Simulation summary

Task: estimate the MACE-MPA-0 (machine-learned potential) result for YZr2Ni2 [I4/mmm] (remark: doubtful: it relaxed to a cell whose proportions differ from the given one's by over 8%).
Answer: E_f -0.25 eV/atom

Q: What does DFT-PBEsol give for CaLa2Te3 [P-3m1]?
A: The C33 is 70.28 GPa, the C44 is 43.87 GPa, the νH is 0.294, the longitudinal wave velocity of the polycrystalline aggregate is 3.752 km s⁻¹, the vt (polycrystal) is 2.028 km s⁻¹ and the θD from the mean sound velocity is 212.0 K.

Task: estimate the DFT-HSE06 result for RbNiPF6 [P3].
Answer: maximum local spin moment 1.720 μB

Q: What does DFT-PBEsol give for CdInGaSe2Te2 [C2]?
A: The effective mass of electrons is 0.11 m_e.

Q: What does PET-OMAD-S (machine-learned potential) give for La6SbAs3Se2 [C2] (remark: without LO-TO splitting)?
A: The maximum zone-center phonon frequency (no LO-TO splitting) is 167 cm^-1.

Q: What does DFT-PBEsol give for KTaO3 [Pm-3m]?
A: The G_VRH is 129.3 GPa, the Hill-averaged Young's modulus is 320.5 GPa, the C11 is 459.4 GPa, the C12 is 77.64 GPa and the C44 is 99.18 GPa.
In the lab, it shows a shear modulus of 124 GPa, a Young's modulus of 316 GPa, a C11 of 434.4 GPa (cubic perovskite, single crystal, Brillouin scattering), a C12 of 103 GPa (cubic, single crystal, 298 K) and a C44 of 109 GPa (at room temperature).

Q: What does PET-OMat-S (machine-learned potential) give for TaPdCu4 [F-43m]?
A: The volume is 13.1 Å³ per atom.

Task: estimate the DFT-PBEsol result for Zr3O2S [P6_3/mmc] (lattice fixed to that of Zr3C2S).
Answer: calculated Eg 0.00 eV